First-principles data

Calculations on InGa2P3 in I-4m2, no. 119 (lattice fixed to that of InGa2As3) with PBEsol yield a harmonic average of the effective mass of holes over crystal directions of 0.086 m_e.

With PET-MAD-S 1.6 (machine-learned potential), we obtain for Nb2HfC in P63/mmc, no. 194 a softest optical mode frequency at q = 0 (negative if unstable) of 36.50 cm^-1.

Calculations on Mo2SbP in P-6m2, no. 187 with PBEsol yield an elastic stiffness coefficient c13 of 158.6 GPa, an elastic stiffness coefficient c33 of 375.8 GPa, an elastic stiffness coefficient c44 of 153.9 GPa, an unscreened plasma energy averaged over polarisation directions of 4.961 eV, an in-plane Drude plasma frequency of 4.558 eV and a c-axis Drude plasma frequency of 5.683 eV.

Calculations on AlB2-type titanium diboride in P6/mmm, no. 191 with PET-MAD-S 1.6 (machine-learned potential) yield a volume per atom of 8.5 Å3/atom. As measured, it has a volume of 8.55 Å³/atom (diffraction).

Calculations on BaB6 (barium boride) in Pm-3m, no. 221 with PBEsol yield a polycrystalline longitudinal sound velocity of 8.698 km s⁻¹, a transverse acoustic velocity vT in polycrystalline form of 5.542 km s⁻¹ and a Debye temperature (elastic) of 817.1 K. Experiment gives BaB6 (Pm-3m) a Debye temperature of 824 K.

With SevenNet-l3i5 (machine-learned potential), we obtain for TiAl (titanium monoaluminide) in P-3m1, no. 164 (remark: without LO-TO splitting) a top zone-centre optical mode of 347 cm^-1.

With PBEsol, we obtain for AlInN2 in Cm, no. 8 a D_calc of 5.507 g cm⁻³, an avg. NN distance rNN of 1.959 Å, a lattice constant a of 12.12 Å, a cell parameter along the b axis of 3.307 Å, a c-axis length of 5.771 Å and an interaxial angle β in the conventional cell of 117.7 °.

With PBE, we obtain for TiNbAl2 in I4/mmm a volume per atom of 16.5 Å3/atom.

With PET-OMat-S (machine-learned potential), we obtain for rock salt lithium chloride in Fm-3m, no. 225 a volume per atom of 17.0 Å3/atom. In the lab, it shows a volume of 17.00 Å³/atom (diffraction).

With PBE, we obtain for Ga2AlSbAs2 in I-4m2 an E_f of -0.31 eV/atom.

Calculations on NbTiMo2 in Cmmm, no. 65 with PET-OMAD-S (machine-learned potential) yield an E_f of -0.07 eV/atom.

Calculations on GaBAs2 in P-4m2, no. 115 (biaxially strained by +1% in the (001) plane) with PBEsol yield a volume per atom of 18.2 Å3/atom.

With LDA, we obtain for Nb2As3P in Cm, no. 8 (remark: doubtful: it includes the strain energy of another functional's geometry) an excess enthalpy over a mechanical mixture of C2/m NbAs2 and C2/m NbP2 of 6.471 meV per atom.

Calculations on Nb2AlC MAX phase with r2SCAN yield an electronic DOS in a window of about ±0.2 eV centered on the Fermi energy of 0.375 states/eV per atom.

With LDA, we obtain for WSi2C3 in I-4m2 an electronic DOS in a window of about ±0.2 eV centered on the Fermi energy of 0.526 states/eV per atom.

With PBEsol, we obtain for Zr2MoN in P63/mmc, no. 194 an E_f of -0.74 eV/atom.

Calculations on CsCl-type GaRu with PET-OMat-S (machine-learned potential) yield an E_f of -0.25 eV/atom. When GaRu (Pm-3m) is measured, the formation enthalpy is -70.8 kJ/mol, or -0.367 eV per atom (give or take 0.024, by direct synthesis calorimetry).

Calculations on LuCdGe in P63mc, no. 186 with PBEsol yield a D_calc of 9.758 g cm⁻³, an avg. NN distance rNN of 2.832 Å, a lattice constant a of 4.652 Å, a c-axis length of 6.537 Å and an average distance from the Cd site to its 7 nearest neighbors of 2.942 Å.

Calculations on CdO (cadmium(II) oxide) in Fm-3m, no. 225 (at 6 gigapascals) with PBE yield a calculated energy gap of 0.00 eV. Experimentally, CdO (Fm-3m) at ambient pressure has an optical gap of 2.5 eV.

With HSE06@PBE, we obtain for Ruddlesden-Popper Ba2SnO4 in I4/mmm a calculated energy gap of 4.40 eV.

Calculations on bcc vanadium metal with PBE yield a K0 of 185 GPa. Experiment gives V (Im-3m) a bulk modulus of 158 GPa.

Calculations on w-BN in P63mc (-3.6% biaxial strain in the (10-10) plane) with non-SCC DFTB (tight binding) yield an E(ε) − E(0) of 42.68 meV per atom and a mean in-plane stress (negative in compression) of -32.86 GPa.

With HSE06@PBE, we obtain for Zn4TeSe3 in P-43m a calculated energy gap of 2.02 eV.

Calculations on MgHgS2 in P-4m2, no. 115 ((001) plane strained biaxially by +2%, remaining dimensions unchanged) with PBE yield a CBM effective mass of 0.14 m_e.